orthorhombic Sr$_2$Bi$_2$O$_5$ [Pnma] by r²SCAN -> lattice constant a 14.389 Å, lattice constant b 6.184 Å, lattice constant c 7.671 Å [measured: a = 14.307 Å (powder XRD, on the paper's own axes)]
α-Al2O3 [R-3c] by AM05 -> lattice constant a 4.776 Å, lattice constant c 13.027 Å [measured: a = 4.758, c = 12.991 Å (sapphire, 298 K)]
orthorhombic PdSe2 [Pbca] by r2SCAN0 -> lattice constant a 5.698 Å, lattice constant b 5.844 Å, lattice constant c 8.429 Å [measured: a = 5.741, b = 5.866, c = 7.691 Å (powder, on the paper's own axes)]
C40 CrSi2 [P6222] by OFR2 -> lattice constant a 4.366 Å, lattice constant c 6.316 Å [measured: a = 4.431, c = 6.364 Å (single crystal, XRD)]
double perovskite Ca$_2$AlTaO$_6$ by HSE -> lattice constant a 5.360 Å, lattice constant b 5.423 Å, lattice constant c 9.297 Å, cell angle β 125.08 degrees
alpha-chromium by HSE -> lattice constant a 3.059 Å [measured: a = 2.88 Å]
rhombohedral thallium bismuth telluride [R$\bar{3}$m] by vdW-DF3-opt2 -> lattice constant a 4.542 Å, lattice constant c 23.444 Å [measured: a = 4.509, c = 23.13 Å (F5_1)]
Ba2HgS5 [Pnma] by PBE+D3 -> lattice constant a 12.150 Å, lattice constant b 8.573 Å, lattice constant c 8.311 Å [measured: a = 12.19, b = 8.677, c = 8.371 Å (293 K, diffraction, on the paper's own axes)]
SiB6 [Pm-3m] by BLYP -> lattice constant a 4.165 Å [measured: a = 4.13 Å (diffraction)]
L12 LuPt3 [Pm-3m] by r2SCANh -> lattice constant a 4.043 Å [measured: a = 4.027 Å (diffraction)]
AlB2-type MgB2 [P6/mmm] by AM05 -> lattice constant a 3.064 Å, lattice constant c 3.493 Å [measured: a = 3.083, c = 3.524 Å (295 K, powder XRD)]
hexagonal PrNi$_5$ [P6/mmm] by r²SCAN -> lattice constant a 4.936 Å, lattice constant c 3.929 Å [measured: a = 4.948, c = 3.973 Å (CaCu5 type)]